Simulation summary

Crystal, Symmetry, System, Functional, Remark, Result, observed
NbKH₃, Pm3̄m, (111) in-plane biaxial strain of -2%, PET-OMAD-S (machine-learned potential), -, energy relative to the unstrained structure 2.082 meV per atom; mean in-plane stress σ_∥ (positive = tensile) -1.605 GPa, -
Fe13Sn3, Pm-3m, at 5 GPa, GGA-PBEsol, -, electronic density of states near the Fermi level (within about 0.4 eV) 0.899 states/eV per atom; degree of spin polarisation around E_F -21.41 %; maximum local spin moment 2.577 Bohr magnetons, -
NiAl5, C2/m, +1.5% biaxial strain in the (001) plane, PET-OMat-S (machine-learned potential), -, atomic volume 15 Å³ per atom, -
RhRu2Ag, P3m1, on the lattice of RhCo2Ag, AM05, -, electronic density of states near the Fermi level (within about 0.2 eV) 0.964 states/eV per atom; average v_F 3.987 10⁵ m/s, -
Pd₄Fe₂GeSi, P4/mmm, -, DFT-LDA, not the ground state, ρ 10.11 g/cm^3; average distance from each atom to its closest neighbor 2.616 Å; cell length a 3.778 Å; lattice constant c 7.342 Å; average nearest-neighbor distance at the 12-coordinate Pd site 2.646 Å, -
Cu₂Cs₂Br₃Cl₃, Fmm2, fixed Cs₂Au₂Br₃Cl₃ cell, GGA-PBEsol, -, average distance from each atom to its closest neighbor 2.537 Å; d_avg (Cu site to first-shell neighbours) 2.264 Å, -
TaNbHf3Mn, R3m, -, GGA-PBE, -, electronic density of states near the Fermi level (within about 0.2 eV) 0.814 states/eV per atom, -
GaInO₃, Pnma, -, PET-OMat-S (machine-learned potential), -, atomic volume 11 Å³ per atom, GaInO3 (P63/mmc): volume 11.42 Å³/atom (diffraction)
Ti₂YLaO₆, P4/mmm, fixed LaYAl₂O₆ cell, RPBE, -, electronic density of states near the Fermi level (within about 0.2 eV) 0.354 states/eV per atom, -
ZnSiAsSb, R3m, (0001) in-plane biaxial strain of +1%, GGA-PBE, -, electronic density of states near the Fermi level (within about 0.2 eV) 0.328 states/eV per atom; average v_F 4.250 10⁵ m/s; energy relative to the unstrained structure 1.486 meV per atom; mean in-plane stress σ_∥ (positive = tensile) 1.049 GPa, -
FePdTl₂F₇, Imma, -, r2SCAN meta-GGA, -, maximum local spin moment 4.230 Bohr magnetons, -
Ga₃NO₃, P6₃/m, "biaxially strained by +2.4% in the (101̄0) plane, cell otherwise fixed", GFN1-xTB (tight binding), -, energy relative to the unstrained structure 9.977 meV per atom; mean in-plane stress σ_∥ (positive = tensile) 4.514 GPa, -